crystal  symmetry  system  theory  remark  result  experiment
Al₂B₅N₇  Cm, monoclinic  -  AK13  -  calculated largest gap near EF 2.803 eV; calculated electronic gap between occupied and empty levels 2.803 eV  -
Cs₂Sn₂O₃  R3̄m, rhombohedral  Ba-on-Cs substitution (Ba_Cs) (site 2 of 2), 6.25% Ba doping  DFT (PBEsol)  -  calculated largest gap near EF 0.772 eV; calculated electronic gap between occupied and empty levels 0.000 eV  -
Ca₃ZnO₄  Cmmm, orthorhombic  -  DFT (PBEsol)  -  calculated largest gap near EF 2.960 eV; calculated electronic gap between occupied and empty levels 2.960 eV  -
Mn₂Sn₃O₈  C2/m, monoclinic  P-on-O substitution (P_O) (next to 3 Sn), substituted fraction x = 1/16  HSE06 hybrid DFT  doubtful  calculated largest gap near EF 1.624 eV  -
MgGeSn₂O₆  R3, rhombohedral  -  evGW@r2SCAN  -  calculated largest gap near EF 3.782 eV; calculated electronic gap between occupied and empty levels 3.782 eV  -
GeSb2Te4  R3m  In substituting for Sb (site 2 of 2), 1 in 8  mBEEF  -  calculated largest gap near EF 0.267 eV; calculated electronic gap between occupied and empty levels 0.267 eV  -
orthorhombic silver aluminate  -  Zn-on-Al substitution (Zn_Al), substituted fraction x = 1/8  r2SCAN+rVV10  -  calculated largest gap near EF 1.037 eV; calculated electronic gap between occupied and empty levels 0.000 eV  undoped AgAlO2 (Pna21): band gap = 2.83 eV
6H-silicon carbide  -  Re-on-Si substitution (Re_Si) (site 2 of 3), substituted fraction x = 1/24  DFT (PBEsol)  -  calculated largest gap near EF 1.179 eV; calculated electronic gap between occupied and empty levels 0.000 eV  undoped SiC (6H, P63mc): band gap = 3.0 eV (UV-Vis-NIR transmission)
ordered Cd₀.₈Zn₀.₂Se₀.₂Te₀.₈  Cm, monoclinic  neutral Te monovacancy (V_Te) (site 3 of 4), calculated in a cell of 30 atoms  r2SCAN meta-GGA  -  calculated largest gap near EF 1.071 eV; calculated electronic gap between occupied and empty levels 1.071 eV  -
KMnCl₃ (potassium manganese chloride)  P1̄, triclinic  -  HISS  -  calculated largest gap near EF 6.178 eV; calculated electronic gap between occupied and empty levels 6.178 eV; highest spin magnetic moment among all atomic sites 4.484 Bohr magnetons  KMnCl3 (α, Pnma): ordered moment = 4.6 μB (for Mn)
KBiS₂ (potassium bismuth sulfide)  P3̄m1, trigonal  neutral Bi on the S site (Bi_S), calculated in a cell of 36 atoms  HSE06 hybrid DFT  -  calculated largest gap near EF 1.106 eV; calculated electronic gap between occupied and empty levels 0.173 eV; highest spin magnetic moment among all atomic sites 0.270 Bohr magnetons  undoped KBiS2 (R-3m): band gap = 1.55 eV (powder, diffuse reflectance)
YScNb₂O₈  C2, monoclinic  -  TPSS  -  calculated largest gap near EF 3.490 eV; calculated electronic gap between occupied and empty levels 3.490 eV  -
fergusonite YNbO4  C2/c  Gd substituting for Y, 1 in 4  r2SCAN meta-GGA  -  calculated largest gap near EF 4.094 eV; calculated electronic gap between occupied and empty levels 4.094 eV  undoped YNbO4 (C2/c): band gap = 4.1 eV (powder, absorption edge and luminescence excitation)
Ge₂N₂O  Cmc2₁, orthorhombic  In-on-Ge substitution (In_Ge), substituted fraction x = 1/16  HSE06 hybrid DFT  -  calculated largest gap near EF 3.218 eV; calculated electronic gap between occupied and empty levels 0.515 eV; net spin magnetization integrated over the cell 1 Bohr magnetons; highest spin magnetic moment among all atomic sites 0.515 Bohr magnetons  -
Cs₂TiP₂  Ibam, orthorhombic  neutral H at an interstitial site (Hᵢ), calculated in a cell of 30 atoms  DFT-LDA  doubtful  calculated largest gap near EF 0.222 eV  -
monoclinic ferric arsenate  -  Ni-on-Fe substitution (Ni_Fe), substituted fraction x = 1/8  HSEsol  not the ground state; doubtful  calculated largest gap near EF 1.883 eV  -